Fe<sub>7</sub>Ni<sub>2</sub> (space group P-3m1), +3.6% biaxial strain in (0001), no Poisson relaxation; DFT (PBEsol); average distance from each atom to its closest neighbor: 2.419 Å; shortest Ni–X distance (X in the first shell): 2.420 Å; largest Ni–ligand distance in the first coordination shell: 2.518 Å
InSbS<sub>3</sub>Se (space group P1); DFT (PBEsol) (remark: doubtful: it relaxed to a cell whose proportions differ from the given one's by over 8%); V/N: 27.8 Å3/atom
RuRh<sub>4</sub>Ni<sub>5</sub> (space group P3m1), (0001)-plane biaxial strain: +0.75%; PBEsol+DMFT; largest long-lived d-shell local moment in the paramagnetic state: 0.400 μB; maximum instantaneous local moment of a d shell: 1.589 μB; mass enhancement m*/m: 1.886
MgHg2Te3 (space group Imm2); r2SCAN meta-GGA; V/N: 34.9 Å3/atom
NbTaCo3Ir (space group R3m); DFT-LDA; DOS within ~0.2 eV of E<sub>F</sub>: 1.513 states/eV per atom; highest spin moment of any atom: 0.000 μB
orthorhombic Zn4SeSTe2 (space group Aem2, #39); HSE06 hybrid DFT; theoretical band gap: 2.16 eV
Sc<sub>2</sub>Cu<sub>6</sub>Ge (space group C2/m), pressure: 6 GPa; r2SCAN meta-GGA; DOS within ~0.2 eV of E<sub>F</sub>: 0.474 states/eV per atom
Y<sub>2</sub>InAlN<sub>4</sub> (space group C2/m); revTPSS (remark: doubtful: it includes the strain energy of another functional's geometry); formation enthalpy: -1.04 eV per atom
simple cubic P; HSEsol; theoretical band gap: 0.00 eV [experiment: P (black phosphorus (orthorhombic, layered), Cmce): band gap 0.26 eV (77 K, scanning tunnelling spectroscopy)]
Ru<sub>2</sub>Cu<sub>3</sub> (space group R-3m); PET-OMat-S (machine-learned potential); bulk modulus: 178 GPa
MnFe3B4 (space group C2/m); r2SCAN meta-GGA; DOS within ~0.4 eV of E<sub>F</sub>: 0.422 states/eV per atom; spin polarization ratio near the Fermi energy: -34.53 %; highest spin moment of any atom: 2.440 μB; relative energy E<sub>rel</sub> (reference: Pmm2 ordering): -1.759 meV per atom
Hg<sub>5</sub>S<sub>3</sub>Se<sub>2</sub> (space group Cm), [010] axis strained uniaxially by +0.8%; Stillinger-Weber (force field); strain energy: 0.322 meV per atom; uniaxial stress σ (positive in tension): 0.490 GPa
Ge<sub>2</sub>SiN<sub>4</sub> (space group I-42d), [001] axis strained uniaxially by -1%; GW (G0W0 from r2SCAN); lowest photon energy hν with α ≥ 10 μm⁻¹: 6.101 eV; optical reflectance for 589 nm light: 12.81 %; refractive index at a wavelength of 589 nm: 2.115; k (589 nm): 0.000; refractive index at a wavelength of 193 nm: 2.574; k (193 nm): 0.200
K<sub>6</sub>H<sub>4</sub>ClF (space group C2/m); PET-MAD-S 1.6 (machine-learned potential); V/N: 23.4 Å3/atom
La2Y3LuO9 (space group P3m1); AM05 (remark: doubtful); hole eff. mass (directional harmonic avg.): 6.768 m_0
CsPF<sub>4</sub> (space group C2); DFT-LDA; electron band mass: 1.43 m_0
Ru<sub>2</sub>Al<sub>3</sub>Ga (space group C2); r2SCAN meta-GGA; Debye temperature from elastic constants: 548.4 K
C<sub>4</sub>H<sub>9</sub>NO<sub>4</sub>Se (space group Pc); r2SCAN+D3(BJ)-ATM; hole eff. mass (directional harmonic avg.): 2.310 m_0
PtFe<sub>4</sub>Ni<sub>3</sub> (space group C2), ε = +4.5% along [100], all other strain components zero; HSE06 hybrid DFT; net spin moment: 1.88 μB per atom
Mg2Mn2S3Se (space group Cm); SevenNet-0+D3(BJ) (machine-learned potential); bulk modulus: 54 GPa
HfPd<sub>6</sub>Ag (space group Amm2); r2SCAN meta-GGA; V/N: 15.7 Å3/atom
SmMgPO (space group R-3m); MACE-MPA-0 (machine-learned potential); formation enthalpy: -2.05 eV per atom
ZrNbSi (space group P-62m); PBEsol+DMFT; largest long-lived d-shell local moment in the paramagnetic state: 0.203 μB; maximum instantaneous local moment of a d shell: 1.761 μB; mass enhancement m*/m: 1.116
Sc<sub>3</sub>Zn (space group Pm-3m); r2SCAN meta-GGA (remark: without LO-TO splitting); ω<sub>max</sub>(Γ): 272 cm^-1
Zr<sub>2</sub>Al<sub>3</sub> (space group Fdd2), (001)-plane biaxial strain: -3%; DFT (PBEsol); V/N: 17.6 Å3/atom
YZrNO<sub>2</sub> (space group I2<sub>1</sub>2<sub>1</sub>2<sub>1</sub>), pressure: 8 GPa; HSE06 hybrid DFT; V/N: 12.7 Å3/atom
BaF<sub>2</sub> (space group P6<sub>3</sub>/mmc), pressure: 8 GPa; HSE06 hybrid DFT; theoretical band gap: 7.86 eV [experiment: BaF2 (fluorite, Fm-3m) at ambient pressure: band gap 10.59 eV (low temperature)]
tetragonal BeAg2PbS4 (space group I-42m); MS2; DOS within ~0.2 eV of E<sub>F</sub>: 0.229 states/eV per atom
FeCo<sub>7</sub> (space group Fm-3m), (001)-plane biaxial strain: +2%; MS-B86bl; net spin moment: 1.88 μB per atom
Na<sub>2</sub>BaBe<sub>2</sub>F<sub>8</sub> (space group R-3m), lattice fixed to that of Na<sub>2</sub>SrBe<sub>2</sub>F<sub>8</sub>; HSE06 hybrid DFT (remark: doubtful); hole eff. mass (directional harmonic avg.): 3.783 m_0
Nb<sub>7</sub>Si (space group I4/mmm), lattice fixed to that of V<sub>7</sub>Si; r2SCAN meta-GGA; DOS within ~0.2 eV of E<sub>F</sub>: 0.767 states/eV per atom
MnIn<sub>2</sub>Al<sub>6</sub> (space group P-62c); BEEF-vdW; theoretical band gap: 0.00 eV